Calculated properties

EAM (force field) gives Fe6Pd5Ni in Immm an incompressibility of 164 GPa.
MS1 gives chalcopyrite CdGeAs2 (+1.5% isotropic strain within the (110) plane) an average volume per atom of 26 Å³ per atom.
r2SCAN gives CoPtPd2 in Pmm2 a density of states N(E) averaged over approximately EF ± 0.2 eV of 0.825 states/eV per atom, an average Fermi velocity of 3.917 10⁵ m/s, a spin polarisation near the Fermi level of -47.36 %, a GH of 65.00 GPa, an aggregate Young's modulus Y (VRH) of 175.9 GPa and a maximum spin magnetic moment on a single atom of 2.287 μ_B.
r2SCAN+D3(BJ) predicts that C3H5N3O8 in Cmc2_1 ((001) in-plane biaxial strain of -1.5%, no out-of-plane cell relaxation) has an average nearest-neighbor distance of 1.178 Å, a shortest C–neighbor distance in the first coordination shell of 1.086 Å and a longest C–neighbour distance in the first coordination sphere of 1.087 Å.
PBEsol predicts that Ag2GeS3 in Cc (+1.5% isotropic strain within the (001) plane) has a longest Ag–neighbour distance in the first coordination sphere of 2.551 Å and an out-of-plane strain normal to (001) of -1.491 %.
SOGGA gives CdSbSe2Cl in C2/m a formation energy per atom of -0.5 eV per atom.
r2SCAN+SOC gives CuGa2Te4 in I-42m (relaxed from I-42m) a formation energy per atom of -0.3 eV per atom.
r2SCAN gives Fe2Co2Sn in R-3m a formation energy per atom of 0.0 eV per atom.
r2SCAN+rVV10 predicts that ordered In0.25Ga0.75P in P3m1 has a ρ of 4.349 g/cc, an average nearest-neighbor distance of 2.377 Å, an a of 3.906 Å, a c lattice constant of 12.94 Å and a mean Ga-site bond distance (CN = 4) of 2.377 Å.
TM gives La3RhS2 in I4/mmm a formation energy per atom of -1.7 eV per atom.
PBEsol predicts that Si5Ge6C in Pm has an average volume per atom of 20 Å³ per atom.
PBEsol gives ScB3N4 in P-43m an average volume per atom of 8 Å³ per atom.
r2SCAN predicts that Au2In2Sn in P3m1 has an average volume per atom of 24 Å³ per atom.
r2SCAN predicts that AuSn4P2 in C2/m has an average volume per atom of 25 Å³ per atom.
LDA gives D03 Mn3Si (uniaxial [111] strain of +0.5%) a magnetic moment of 0.4 μB per atom.
MACE-MPA-0 (machine-learned potential) gives TaRuCoNi in Pmmm a GH of 118.6 GPa, an aggregate Young's modulus Y (VRH) of 306.7 GPa, a ν (Hill average) of 0.293, a speed of sound (longitudinal, polycrystalline) of 5.681 km/s, a transverse sound velocity vt of the polycrystalline aggregate of 3.073 km/s and a Debye temperature derived from elastic moduli of 431.9 K.
HSE06 gives Ga2CrTeO8 in Cmmm (constrained to the In2CrTeO8 lattice) a magnetic moment of 0.2 μB per atom.
PET-OMat-S (machine-learned potential) predicts that K2PdS2 in Cmc2_1 has a formation energy per atom of -0.9 eV per atom.
PBEsol+DMFT predicts that Mg2In3MnS8 in R-3m (at 0.5 GPa) has a largest persistent d-electron local moment in the paramagnet of 3.976 μ_B and a largest instantaneous d-electron local moment of 4.100 μ_B.
PBEsol gives Mn4Ni3Al in Immm (remark: doubtful) a magnetic moment of 0.2 μB per atom.
PBEsol predicts that Fe2Co3 in P3m1 (uniaxial [0001] strain of -1%) (remark: doubtful) has a density of states N(E) averaged over approximately EF ± 0.2 eV of 1.250 states/eV per atom and a spin polarisation near the Fermi level of -40.66 %.
PET-MAD-S 1.6+D3(BJ) (machine-learned potential) predicts that CO2 in P4_2/mnm (at 1 gigapascals) has an average volume per atom of 13 Å³ per atom. In experiments on CO2 (Pa-3) at ambient pressure, the volume is 14.82 Å³/atom (150 K, diffraction).
mTASK predicts that Sr2HfPtO6 in Fm-3m has an optical transition energy (median) of 8.537 eV.
PBEsol gives KV2Br6 in P-31m (non-spin-polarized) a density of states N(E) averaged over approximately EF ± 0.4 eV of 1.112 states/eV per atom and an energy relative to the ferromagnetically initialized configuration of 860.8 meV per V atom.
rev-vdW-DF2 predicts that SnTaMoS6 in P3m1 (at 4.5 gigapascals) has a calculated band gap of 0.0 eV.
LAK predicts that WGe2 in I4/mmm has a density of states N(E) averaged over approximately EF ± 0.2 eV of 0.151 states/eV per atom and an average Fermi velocity of 4.824 10⁵ m/s.
r2SCAN gives W2NbS6 in P-6m2 a density of states N(E) averaged over approximately EF ± 0.2 eV of 0.301 states/eV per atom.
rVV10 gives C2H2N2O in Pnma a calculated band gap of 3.7 eV.
r2SCAN predicts that Zr4Pt2NiPd in Pm (-0.8% isotropic strain within the (001) plane) has an average volume per atom of 18 Å³ per atom.
HSE06 gives Ru2As3P in Pm (+2.4% biaxial strain in the (001) plane) an average volume per atom of 17 Å³ per atom.
LDA predicts that Nb4MoGe3 in I4/mcm (remark: doubtful: it includes the strain energy of another functional's geometry) has a formation energy per atom of -0.5 eV per atom.
HSE06 gives KLa2MnO5 in Immm (spins 120° spiral) a magnetic moment of 0.0 μB per atom.